According to SG4, NaCa4B3N6 in Im-3m has a static permittivity of 16.2.

According to rVV10, Pb3 S3 Se1 Sn1 in R3m (remark: doubtful: the gap is so narrow that the bands may be crossed or inverted) has a calculated band gap of 0.11 eV.

At the HISS level, Ti3 Y1 in P6<sub>3</sub>/mmc shows a density of states within about 0.2 eV of the Fermi level of 0.746 states/eV per atom.

At the AM05 level, TiAg2 in Cmcm (on the lattice of TiCu2) shows a density of states within about 0.2 eV of the Fermi level of 0.489 states/eV per atom.

According to LDA, Au1 Pt1 in P4/nmm has an energy of formation of 0.04 eV per atom.

At the revTPSS level, Cu1 Ni4 Ti1 in F-43m (on the lattice of ScNi4Cu) shows a calculated band gap of 0.00 eV.

At the r2SCAN level, Al2 Co1 La1 Mg1 in P4/mmm shows a density of states within about 0.2 eV of the Fermi level of 0.284 states/eV per atom.

According to rVV10, BiNbO4 in Cmc21 has a volume of 14.2 Å³ per atom. As measured, BiNbO4 (P-1) has a volume of 13.55 Å³/atom (diffraction).